Simulation summary

Compound & Symmetry & System & Functional & Result & measured \\
\hline
Ag6Cd3Sb4Se9S3 & R3, rhombohedral & - & DFT-r2SCAN & lattice thermal conductivity in its best direction at 300 K by the Boltzmann equation in r2SCAN 0.37 W/(m K) & - \\
Li2Zn2InGaP4 & P3m1 & - & DFT-r2SCAN & lattice thermal conductivity in its best direction at 300 K by the Boltzmann equation in r2SCAN 3.97 W/(m K) & - \\
delafossite AuAlO2 & R-3m, rhombohedral & temperature: 300 & DFT-r2SCAN & lattice thermal conductivity in its best direction at 300 K by the Boltzmann equation in r2SCAN 40.54 W/(m K); mean lattice thermal conductivity with one isotope of each element at 300 K by the Boltzmann equation in r2SCAN 38.79 W/(m K); share of the heat-carrying phonons' scattering that is by four-phonon collisions at 300 K by the Boltzmann equation in r2SCAN 12.1 %; free path beyond which half of the heat is carried at 300 K by the Boltzmann equation in r2SCAN 47.5 nm; lattice thermal conductivity along a at 300 K by the Boltzmann equation in r2SCAN 40.54 W/(m K); lattice thermal conductivity along b at 300 K by the Boltzmann equation in r2SCAN 40.54 W/(m K) & - \\
CdZnSb4 & P4_1, tetragonal & temperature: 300 & r2SCAN+rVV10 & lattice thermal conductivity in its best direction at 300 K by the Boltzmann equation in r2SCAN 4.09 W/(m K); mean lattice thermal conductivity with one isotope of each element at 300 K by the Boltzmann equation in r2SCAN 3.79 W/(m K); share of the heat-carrying phonons' scattering that is by four-phonon collisions at 300 K by the Boltzmann equation in r2SCAN 11.3 %; free path beyond which half of the heat is carried at 300 K by the Boltzmann equation in r2SCAN 210.0 nm; lattice thermal conductivity along a at 300 K by the Boltzmann equation in r2SCAN 4.09 W/(m K); lattice thermal conductivity along b at 300 K by the Boltzmann equation in r2SCAN 4.09 W/(m K) & - \\
ZnAl4ON4 & P6_3mc, hexagonal & - & DFT-r2SCAN & lattice thermal conductivity in its best direction at 300 K by the Boltzmann equation in r2SCAN 85.08 W/(m K) & - \\
CdSc2O4 & Fd-3m, cubic & temperature: 300 & DFT-r2SCAN & lattice thermal conductivity in its best direction at 300 K by the Boltzmann equation in r2SCAN 13.61 W/(m K); mean lattice thermal conductivity with one isotope of each element at 300 K by the Boltzmann equation in r2SCAN 13.75 W/(m K); share of the heat-carrying phonons' scattering that is by four-phonon collisions at 300 K by the Boltzmann equation in r2SCAN 4.1 %; free path beyond which half of the heat is carried at 300 K by the Boltzmann equation in r2SCAN 60.3 nm; lattice thermal conductivity along a at 300 K by the Boltzmann equation in r2SCAN 13.61 W/(m K); lattice thermal conductivity along b at 300 K by the Boltzmann equation in r2SCAN 13.61 W/(m K) & - \\
Sc2PtB3C3Bi & R3, rhombohedral & temperature: 300 & DFT-r2SCAN & lattice thermal conductivity in its best direction at 300 K by the Boltzmann equation in r2SCAN 25.19 W/(m K); mean lattice thermal conductivity with one isotope of each element at 300 K by the Boltzmann equation in r2SCAN 21.99 W/(m K); share of the heat-carrying phonons' scattering that is by four-phonon collisions at 300 K by the Boltzmann equation in r2SCAN 5.4 %; free path beyond which half of the heat is carried at 300 K by the Boltzmann equation in r2SCAN 24.0 nm; lattice thermal conductivity along a at 300 K by the Boltzmann equation in r2SCAN 25.19 W/(m K); lattice thermal conductivity along b at 300 K by the Boltzmann equation in r2SCAN 25.19 W/(m K) & - \\
Ag2ZnGeTe4 & I-4, tetragonal & temperature: 300 & r2SCAN+rVV10 & lattice thermal conductivity in its best direction at 300 K by the Boltzmann equation in r2SCAN 1.25 W/(m K); mean lattice thermal conductivity with one isotope of each element at 300 K by the Boltzmann equation in r2SCAN 1.25 W/(m K); share of the heat-carrying phonons' scattering that is by four-phonon collisions at 300 K by the Boltzmann equation in r2SCAN 26.1 %; free path beyond which half of the heat is carried at 300 K by the Boltzmann equation in r2SCAN 45.0 nm; lattice thermal conductivity along a at 300 K by the Boltzmann equation in r2SCAN 1.24 W/(m K); lattice thermal conductivity along b at 300 K by the Boltzmann equation in r2SCAN 1.24 W/(m K) & - \\
TlCuZrSe3 & Cmcm & temperature: 300 & r2SCAN+rVV10 & lattice thermal conductivity in its best direction at 300 K by the Boltzmann equation in r2SCAN 1.98 W/(m K); mean lattice thermal conductivity with one isotope of each element at 300 K by the Boltzmann equation in r2SCAN 1.34 W/(m K); share of the heat-carrying phonons' scattering that is by four-phonon collisions at 300 K by the Boltzmann equation in r2SCAN 17.7 %; free path beyond which half of the heat is carried at 300 K by the Boltzmann equation in r2SCAN 3.9 nm; lattice thermal conductivity along a at 300 K by the Boltzmann equation in r2SCAN 1.98 W/(m K); lattice thermal conductivity along b at 300 K by the Boltzmann equation in r2SCAN 0.56 W/(m K) & thermal conductivity = 1.15 W/(m K) (295 K) \\
ZnBeS2 & R3m, rhombohedral & temperature: 300 & r2SCAN+rVV10 & lattice thermal conductivity in its best direction at 300 K by the Boltzmann equation in r2SCAN 30.28 W/(m K); mean lattice thermal conductivity with one isotope of each element at 300 K by the Boltzmann equation in r2SCAN 30.47 W/(m K); share of the heat-carrying phonons' scattering that is by four-phonon collisions at 300 K by the Boltzmann equation in r2SCAN 7.6 %; free path beyond which half of the heat is carried at 300 K by the Boltzmann equation in r2SCAN 128.0 nm; lattice thermal conductivity along a at 300 K by the Boltzmann equation in r2SCAN 30.28 W/(m K); lattice thermal conductivity along b at 300 K by the Boltzmann equation in r2SCAN 30.28 W/(m K) & - \\
CuPt3BS5 & P222_1, orthorhombic & temperature: 300 & DFT-r2SCAN & lattice thermal conductivity in its best direction at 300 K by the Boltzmann equation in r2SCAN 23.37 W/(m K); mean lattice thermal conductivity with one isotope of each element at 300 K by the Boltzmann equation in r2SCAN 19.20 W/(m K); share of the heat-carrying phonons' scattering that is by four-phonon collisions at 300 K by the Boltzmann equation in r2SCAN 7.1 %; free path beyond which half of the heat is carried at 300 K by the Boltzmann equation in r2SCAN 160.7 nm; lattice thermal conductivity along a at 300 K by the Boltzmann equation in r2SCAN 23.37 W/(m K); lattice thermal conductivity along b at 300 K by the Boltzmann equation in r2SCAN 9.01 W/(m K) & - \\
BiInSi2Te6 & R3 & temperature: 300 & r2SCAN+rVV10 & lattice thermal conductivity in its best direction at 300 K by the Boltzmann equation in r2SCAN 2.22 W/(m K); mean lattice thermal conductivity with one isotope of each element at 300 K by the Boltzmann equation in r2SCAN 1.75 W/(m K); share of the heat-carrying phonons' scattering that is by four-phonon collisions at 300 K by the Boltzmann equation in r2SCAN 6.0 %; free path beyond which half of the heat is carried at 300 K by the Boltzmann equation in r2SCAN 54.3 nm; lattice thermal conductivity along a at 300 K by the Boltzmann equation in r2SCAN 2.22 W/(m K); lattice thermal conductivity along b at 300 K by the Boltzmann equation in r2SCAN 2.22 W/(m K) & - \\
3C-silicon carbide & F-43m, cubic & temperature: 300, grain: 20 & r2SCAN+rVV10 & lattice thermal conductivity in its best direction at 300 K by the Boltzmann equation in r2SCAN 501.03 W/(m K); mean lattice thermal conductivity with one isotope of each element at 300 K by the Boltzmann equation in r2SCAN 585.15 W/(m K); share of the heat-carrying phonons' scattering that is by four-phonon collisions at 300 K by the Boltzmann equation in r2SCAN 1.0 %; free path beyond which half of the heat is carried at 300 K by the Boltzmann equation in r2SCAN 517.1 nm; lattice thermal conductivity along a at 300 K by the Boltzmann equation in r2SCAN 501.03 W/(m K); lattice thermal conductivity along b at 300 K by the Boltzmann equation in r2SCAN 501.03 W/(m K) & thermal conductivity = 4.9 W/(cm K), or 490 W/(m K) (β) \\
tin tetrafluoride & I4/mmm, tetragonal & - & r2SCAN+rVV10 & lattice thermal conductivity in its best direction at 300 K by the Boltzmann equation in r2SCAN 8.03 W/(m K) & - \\
AgAuSiSe3 & P2_1/c, monoclinic & - & r2SCAN+rVV10 & lattice thermal conductivity in its best direction at 300 K by the Boltzmann equation in r2SCAN 0.66 W/(m K) & - \\
ZnIn2SnP4 & I-42m, tetragonal & temperature: 300 & r2SCAN+rVV10 & lattice thermal conductivity in its best direction at 300 K by the Boltzmann equation in r2SCAN 39.70 W/(m K); mean lattice thermal conductivity with one isotope of each element at 300 K by the Boltzmann equation in r2SCAN 42.00 W/(m K); share of the heat-carrying phonons' scattering that is by four-phonon collisions at 300 K by the Boltzmann equation in r2SCAN 21.5 %; free path beyond which half of the heat is carried at 300 K by the Boltzmann equation in r2SCAN 474.3 nm; lattice thermal conductivity along a at 300 K by the Boltzmann equation in r2SCAN 39.36 W/(m K); lattice thermal conductivity along b at 300 K by the Boltzmann equation in r2SCAN 39.36 W/(m K) & - \\
β-molybdenum disilicide & - & temperature: 300 & DFT-r2SCAN & lattice thermal conductivity in its best direction at 300 K by the Boltzmann equation in r2SCAN 24.91 W/(m K); mean lattice thermal conductivity with one isotope of each element at 300 K by the Boltzmann equation in r2SCAN 21.15 W/(m K); share of the heat-carrying phonons' scattering that is by four-phonon collisions at 300 K by the Boltzmann equation in r2SCAN 3.1 %; free path beyond which half of the heat is carried at 300 K by the Boltzmann equation in r2SCAN 48.2 nm; lattice thermal conductivity along a at 300 K by the Boltzmann equation in r2SCAN 16.33 W/(m K); lattice thermal conductivity along b at 300 K by the Boltzmann equation in r2SCAN 16.33 W/(m K) & MoSi2 (C11b, I4/mmm): thermal conductivity = 58.9 W/(m K) \\
Cu2Be13Te14 & Pm, monoclinic & temperature: 300 & DFT-r2SCAN & lattice thermal conductivity in its best direction at 300 K by the Boltzmann equation in r2SCAN 10.89 W/(m K); mean lattice thermal conductivity with one isotope of each element at 300 K by the Boltzmann equation in r2SCAN 9.65 W/(m K); share of the heat-carrying phonons' scattering that is by four-phonon collisions at 300 K by the Boltzmann equation in r2SCAN 14.0 %; free path beyond which half of the heat is carried at 300 K by the Boltzmann equation in r2SCAN 44.5 nm; lattice thermal conductivity along a at 300 K by the Boltzmann equation in r2SCAN 10.89 W/(m K); lattice thermal conductivity along b at 300 K by the Boltzmann equation in r2SCAN 10.38 W/(m K) & - \\
Bi4CuRh4SnIr3Te3Se8 & R3, rhombohedral & temperature: 300 & r2SCAN+rVV10 & lattice thermal conductivity in its best direction at 300 K by the Boltzmann equation in r2SCAN 2.83 W/(m K); mean lattice thermal conductivity with one isotope of each element at 300 K by the Boltzmann equation in r2SCAN 2.45 W/(m K); share of the heat-carrying phonons' scattering that is by four-phonon collisions at 300 K by the Boltzmann equation in r2SCAN 16.4 %; free path beyond which half of the heat is carried at 300 K by the Boltzmann equation in r2SCAN 67.8 nm; lattice thermal conductivity along a at 300 K by the Boltzmann equation in r2SCAN 2.24 W/(m K); lattice thermal conductivity along b at 300 K by the Boltzmann equation in r2SCAN 2.24 W/(m K) & - \\
BaCuScS3 & Cmcm, orthorhombic & - & DFT-r2SCAN & lattice thermal conductivity in its best direction at 300 K by the Boltzmann equation in r2SCAN 4.31 W/(m K) & - \\
Cs2Cd2Te3 & C2/c, monoclinic & temperature: 300 & r2SCAN+rVV10 & lattice thermal conductivity in its best direction at 300 K by the Boltzmann equation in r2SCAN 0.47 W/(m K); mean lattice thermal conductivity with one isotope of each element at 300 K by the Boltzmann equation in r2SCAN 0.42 W/(m K); share of the heat-carrying phonons' scattering that is by four-phonon collisions at 300 K by the Boltzmann equation in r2SCAN 12.0 %; free path beyond which half of the heat is carried at 300 K by the Boltzmann equation in r2SCAN 14.4 nm; lattice thermal conductivity along a at 300 K by the Boltzmann equation in r2SCAN 0.35 W/(m K); lattice thermal conductivity along b at 300 K by the Boltzmann equation in r2SCAN 0.47 W/(m K) & - \\
CuCdGaS3 & Cm & - & DFT-r2SCAN & lattice thermal conductivity in its best direction at 300 K by the Boltzmann equation in r2SCAN 7.25 W/(m K) & - \\
CdZnBr4 & I4_1cd, tetragonal & temperature: 300 & DFT-r2SCAN & lattice thermal conductivity in its best direction at 300 K by the Boltzmann equation in r2SCAN 0.26 W/(m K); mean lattice thermal conductivity with one isotope of each element at 300 K by the Boltzmann equation in r2SCAN 0.21 W/(m K); share of the heat-carrying phonons' scattering that is by four-phonon collisions at 300 K by the Boltzmann equation in r2SCAN 20.3 %; free path beyond which half of the heat is carried at 300 K by the Boltzmann equation in r2SCAN 10.4 nm; lattice thermal conductivity along a at 300 K by the Boltzmann equation in r2SCAN 0.19 W/(m K); lattice thermal conductivity along b at 300 K by the Boltzmann equation in r2SCAN 0.19 W/(m K) & - \\
CaZnBr4 & Pnma & temperature: 300 & r2SCAN+rVV10 & lattice thermal conductivity in its best direction at 300 K by the Boltzmann equation in r2SCAN 0.65 W/(m K); mean lattice thermal conductivity with one isotope of each element at 300 K by the Boltzmann equation in r2SCAN 0.60 W/(m K); share of the heat-carrying phonons' scattering that is by four-phonon collisions at 300 K by the Boltzmann equation in r2SCAN 20.4 %; free path beyond which half of the heat is carried at 300 K by the Boltzmann equation in r2SCAN 7.6 nm; lattice thermal conductivity along a at 300 K by the Boltzmann equation in r2SCAN 0.57 W/(m K); lattice thermal conductivity along b at 300 K by the Boltzmann equation in r2SCAN 0.65 W/(m K) & - \\